Simulation summary

[PET-MAD-S 1.6 (machine-learned potential)] Mg₃ZnIn₂ (P-62m), (010) face, thickness t = 9.9 Å: surface energy = 0.63 J/m2
[MACE-MPA-0 (machine-learned potential)] TaNbN₂ (P-6): bulk modulus = 339 GPa
[PET-OMat-S (machine-learned potential)] YMn₂GeC (Cmcm) (remark: without LO-TO splitting): top optical phonon = 704 cm-1
[DFT-PBEsol] BN (F-43m): lattice constant a = 3.608 Å, density = 3.511 g/cm³, mean distance to the nearest neighbour = 1.562 Å, mean distance from N to its 4 nearest neighbours = 1.562 Å; vs expt.: a = 3.616 Å (c-BN, 298 K, X-ray structural analysis), density = 3.45 g/cm³ (zincblende, 298 K)
[PET-MAD-S 1.6+D3(BJ) (machine-learned potential)] CaMgRb₂F₆ (Fm-3m): shear modulus (Hill average) = 35.56 GPa, Young's modulus (Hill average) = 90.47 GPa, highest zone-centre vibration of the computed cell = 488.2 cm⁻¹, Poisson's ratio (Hill average) = 0.272, longitudinal speed of sound in a polycrystal = 5.433 km/s, transverse speed of sound in a polycrystal = 3.041 km/s
[rev-vdW-DF2] romarchite (SnO), sheet, 3 monolayers: ionization energy = 4.54 eV; vs expt.: SnO (P4/nmm): ionisation energy = 4.65 eV (film, p-type, measured in air, photoelectron spectroscopy in air)
[DFT-r2SCAN] GeHfSn₂Si₂N₈ (Pm) (remark: doubtful: it includes the strain energy of another functional's geometry): energy of formation = -0.62 eV/atom
[MACE-MPA-0+D3(BJ) (machine-learned potential)] rock-salt RbH (Fm-3m), (110) surface, 8.4 Å film: surface energy = 0.39 J/m2
[rSCAN] diamond cubic Si (Fd-3m), (110) surface, 9.6 Å film, hydrogen-capped: ionization energy = 4.88 eV
[DFT-PBEsol] Li₂FeCl₄ (Cmmm), neutral Fe-on-Li antisite (FeLi), simulation box of 28 atoms: mean outward shift of the defect site's first shell of neighbours = -0.071 Å, largest shift of a host atom = 0.196 Å
[DFT-r2SCAN] Ti2CoCuSb2 (R3m), (11-20) surface, 8.4 Å film: density of states within about 0.2 eV of the Fermi level = 0.570 states/eV per atom
[DFT-PBE] Ca3BN3 (P4/mmm): volume = 14.9 Å³/atom; vs expt.: volume = 14.78 Å³/atom (diffraction)
[DFT-PBEsol] GaTe, neutral missing Te atom (VTe) in a sheet, simulation box of 36 atoms: height between the outermost atoms = 5.380 Å, mean outward shift of the defect site's first shell of neighbours = -0.388 Å, largest shift of a host atom = 0.464 Å
[DFT (LDA)] TiSSe (P3m1): density of states within about 0.2 eV of the Fermi level = 0.270 states/eV per atom, mean Fermi velocity = 3.708 10⁵ m/s
[DFT-PBE] AlInGa₂O₆ (R3): mean electron mass = 0.25 m_e
[DFT-PBE] NaCu₃TiSe₄ (P-43m): lattice constant a = 5.917 Å
[revPBE] Zr₄Co₇Ge₆ (Im-3m): density of states within about 0.4 eV of the Fermi level = 0.534 states/eV per atom
[rev-vdW-DF2] β-Sn3N4 (P63/m), (0001) surface, 3.4 Å film: calculated smallest direct gap = 1.297 eV; vs expt.: bulk Sn3N4 (Fd-3m): band gap = 1.6 eV (powder, soft X-ray absorption and emission spectroscopy)
[DFT-PBEsol] CoAl (C2/m), (001) surface, 3.9 Å film: density of states within about 0.2 eV of the Fermi level = 1.096 states/eV per atom, spin polarisation near the Fermi level = -30.84 %
[PET-OMAD-S (machine-learned potential)] KAg₃Se₂ (C2/m): volume = 23.1 Å³/atom; vs expt.: volume = 23.98 Å³/atom (diffraction)
[DFT-PBEsol] HfSnO₄ (P2₁/c), (001) face, thickness t = 8.1 Å: electron affinity = 4.44 eV
[DFT (LDA)] Si₂CGe (P3m1), (11-20) face, thickness t = 3.4 Å: work function = 4.70 eV
[DFT-r2SCAN] sinoite (Si₂N₂O): hole mass (harmonic mean over directions) = 2.384 m_e
[PET-MAD-S 1.6 (machine-learned potential)] ScInAlN₃ (P3m1), (11-20) face, thickness t = 9.4 Å: surface energy = 2.27 J/m2